DFT results

Formula, Space group, Case, Functional, Remark, Total magnetic moment per atom [μ_B/atom], expt.
face-centered cubic Er, -, -, r²SCAN+D4, -, 2.84, Er (phase not stated): saturation moment per atom 9.1 μB (near 0 K)
NaVO2S, "P4/mmm, tetragonal", in the unit cell of NaTaO2S, PBEsol, -, 0.00, -
Sr3HfMn2O9, "P4/mmm, tetragonal", -, PBE, not the ground state, 0.40, -
RuCu2, "Fm-3m, cubic", -, PBEsol, -, 0.58, -
FeZn, "Pm-3m, cubic", -, HSE03, -, 1.45, -
AgCrMn3O8, "C2/m, monoclinic", -, HSE06, -, 0.00, -
Sr2Fe2O5, Ima2, spins alternating (100) planes, PBEsol, -, 0.11, -
Zr2VSe6, -, freestanding sheet, BLYP, -, 0.13, -
CrTiCN, R3m, -, SCAN, -, 0.61, -
CoAl7, "P-6m2, hexagonal", -, rSCAN, -, 0.09, -
Ti4NiCu3Al4, "Pm, monoclinic", biaxially strained by +1.5% in the (001) plane, PBE, -, 0.35, -
olivine LiFePO4, -, biaxially strained by -0.8% in the (100) plane, PBE, not the ground state, 0.57, "unstrained LiFePO4 (orthorhombic olivine, Pnma): saturation moment per atom 0.6286 μB (single crystal, in a saturating field, 5 K, pulsed-field magnetization)"